Simulation summary

r2SCANh run on A15 IrV3 finished: cell volume per atom = 13.3 Å^3/atom; vs experimental value: volume 13.70 Å³/atom (diffraction)
vdW-DF-cx run on Ruddlesden–Popper Sr3Ti2O7 in I4/mmm finished: cell volume per atom = 12.8 Å^3/atom; vs experimental value: volume 12.92 Å³/atom (diffraction)
HSEsol run on Nb5Si3 in I4/mcm finished: cell volume per atom = 15.7 Å^3/atom; vs experimental value: volume 16.03 Å³/atom (diffraction)
revPBE run on tetragonal CsO2 in I4/mmm finished: cell volume per atom = 27.0 Å^3/atom; vs experimental value: volume 24.55 Å³/atom (diffraction)